Compound, Space group, Case, Theory, Cell volume per atom [Å^3/atom], observed
InGaAl2N4, "Cm, No. 8", biaxially strained by -2% in the (001) plane, SevenNet-0 (machine-learned potential), 11.9, -
Nb3WPt4Si4, "Pm, No. 6", -, DFT (PBEsol), 14.8, -
CdSnS2, "P4mm, No. 99", -, rev-vdW-DF2, 24.2, -
cubic CaF2, -, -, DFT (PBE), 13.9, "volume 13.50 Å³/atom (100 K, diffraction)"
Sn3GeSi2N8, "Pm, No. 6", -2% uniaxial strain parallel to [001], SevenNet-0 (machine-learned potential), 13.8, -
BaSrNiO3, "Imm2, No. 44", P = 3 GPa, DFT (PBEsol), 14.8, -
NaNbO3, "Amm2, No. 38", -, PET-OMat-S (machine-learned potential), 13.1, NaNbO3 (Pbcm): volume 11.88 Å³/atom (diffraction)
Na2La2SbCl5, "I4/mmm, No. 139", P = 6 GPa, PBE+D3(BJ), 27.6, -
cubic AlN, "F-43m, No. 216", P = 3 GPa, PET-MAD-S 1.6 (machine-learned potential), 10.3, AlN (P63mc) at ambient pressure: volume 10.43 Å³/atom (diffraction)
HfZrGe2Se8, "C222, No. 21", P = 2 GPa, CHGNet 0.3.0 (machine-learned potential), 24.0, -
Nb7Co6, "R-3m, No. 166", -, PET-MAD-S 1.6 (machine-learned potential), 14.2, -
In2YAlN4, "Fmm2, No. 42", -, PET-OMat-S+D3(BJ) (machine-learned potential), 14.7, -